KAg2PSe4 in I-42m (on the lattice of KAg2PS4) was studied in HSEsol, where its calculated minimum direct band gap equals 1.667 eV.
Within DFT-r2SCAN, VCrO2 in #166 (remark: not the ground state; doubtful: it relaxed to a cell whose proportions differ from the given one's by over 8%; without LO-TO splitting) is found to have a highest Γ-point phonon frequency of 658 cm^-1.
Within DFT-PBEsol, Al3BP3As in #25 ((001) biaxial strain, ε = +1%) is found to have a volume per atom of 18.7 Å3/atom.
When GaN (P63mc) is measured, the volume is 11.52 Å³/atom (diffraction). Within BEEF-vdW, β-GaN is found to have a volume per atom of 11.9 Å3/atom.
Within sX-LDA, ScTaC2 in R3m is found to have a calculated bandgap energy of 0.00 eV.
When Bi (R-3m) is measured, the volume is 35.07 Å³/atom (78 K, diffraction). rhombohedral Bi in #166 was studied in DFT-PBEsol, where its volume per atom equals 34.4 Å3/atom.
C3BrN in #11 was studied in PET-MAD-S 1.6+D3(BJ) (machine-learned potential), where its volume per atom equals 19.0 Å3/atom.
ZrPtIn in F-43m was studied in DFT-r2SCAN (remark: without LO-TO splitting), where its highest Γ-point phonon frequency equals 174 cm^-1.
Within DFT-r2SCAN, Ba3Se2Te in P-3m1 is found to have an effective mass of electrons of 0.41 mₑ.
BaBiSbO6 in #149 was studied in AM05, where its calculated bandgap energy equals 1.92 eV.
Sb2Se2Te in #166 was studied in DFT (LDA) (remark: without LO-TO splitting), where its highest Γ-point phonon frequency equals 191 cm^-1.
ordered Bi2Te0.75S2.25 in #6 was studied in PET-OMAD-S+D3(BJ) (machine-learned potential), where its highest phonon frequency at q = 0 for the cell used in the calculation equals 272.6 cm^-1.
Within DFT-PBEsol, BaSr2NiO4 in C2/c (at 2.5 GPa) is found to have a volume per atom of 15.6 Å3/atom.
TaNbMo in #74 was studied in DFT-r2SCAN, where its near-Fermi-level density of states (DOS, window half-width ≈ 0.2 eV) equals 0.430 states/eV per atom, its isotropically averaged Drude plasma energy equals 4.598 eV and its (ρλ)_avg over directions equals 14.60 10⁻¹⁶ Ω m².
BeCuAgGeS4 in #82 was studied in MACE-MPA-0 (machine-learned potential) (remark: without LO-TO splitting), where its highest Γ-point phonon frequency equals 481 cm^-1.
Within SCAN, MgNi2Si2 in #139 (remark: doubtful: it includes the strain energy of another functional's geometry) is found to have a formation energy of -0.41 eV per atom.